{"compound": "Sn2GeSi5", "space_group": "P3m1", "method": "LDA", "mean atomic volume [Å3/atom]": 23.1}
{"compound": "rhombohedral AgAl₄", "space_group": "R-3m, No. 166", "method": "r2SCAN", "mean atomic volume [Å3/atom]": 16.2}
{"compound": "orthorhombic PtNO₂F₆", "space_group": "Cmmm, No. 65", "system": "at 4.5 GPa", "method": "HSE06+D3(BJ)", "mean atomic volume [Å3/atom]": 11.6}
{"compound": "cubic ordered Cd₀.₇₅Zn₀.₂₅S", "space_group": "P-43m, No. 215", "system": "at 3 GPa", "method": "SG4", "mean atomic volume [Å3/atom]": 22.3}
{"compound": "monoclinic TiTe₂S", "space_group": "P2₁/m, No. 11", "method": "HSE06+D3(BJ)", "mean atomic volume [Å3/atom]": 21.4}
{"compound": "orthorhombic Nb₂TaTiSi₂", "space_group": "Immm, No. 71", "method": "r2SCAN", "mean atomic volume [Å3/atom]": 16.2}
{"compound": "tetragonal NiAu₄Ag", "space_group": "P4/mmm, No. 123", "method": "PBEsol", "mean atomic volume [Å3/atom]": 15.8}
{"compound": "rhombohedral In₂GaAl₂Sb₅", "space_group": "R3m, No. 160", "method": "r2SCAN+D3(BJ)-ATM", "mean atomic volume [Å3/atom]": 31.2}
{"compound": "BaZrSiO5", "space_group": "C2/c", "method": "HSE06", "mean atomic volume [Å3/atom]": 14.3}
{"compound": "tetragonal LaGa₆", "space_group": "P4/mmm, No. 123", "method": "optPBE-vdW", "mean atomic volume [Å3/atom]": 21.3}
{"compound": "CrB-type niobium monoboride", "space_group": "Cmcm, No. 63", "method": "rSCAN", "mean atomic volume [Å3/atom]": 11.5, "expt.": "volume = 11.39 Å³/atom (diffraction)"}
{"compound": "tetragonal Zr₆Ti₄MgAg", "space_group": "I4/mmm, No. 139", "method": "PET-MAD-S 1.6 (machine-learned potential)", "remark": "doubtful: it relaxed to a cell whose proportions differ from the given one's by over 8%", "mean atomic volume [Å3/atom]": 20.7}
{"compound": "monoclinic Sb₂SSeTe", "space_group": "P2₁/m, No. 11", "system": "+3% biaxial strain in the (010) plane", "method": "MACE-MPA-0+D3(BJ) (machine-learned potential)", "mean atomic volume [Å3/atom]": 28.9}
{"compound": "hexagonal yttrium disilicide (YSi₂)", "space_group": "P6/mmm, No. 191", "system": "+1.2% uniaxial strain along [1-100]", "method": "PBEsol", "mean atomic volume [Å3/atom]": 18.5, "expt.": "unstrained YSi2 (P6/mmm): volume = 17.71 Å³/atom (diffraction)"}
{"compound": "MoTa2VC3", "space_group": "R3m", "method": "r2SCAN", "mean atomic volume [Å3/atom]": 11.4}
{"compound": "monoclinic CuInW₂O₈", "space_group": "C2/c, No. 15", "method": "HSEsol", "mean atomic volume [Å3/atom]": 11.4, "expt.": "volume = 11.68 Å³/atom (diffraction)"}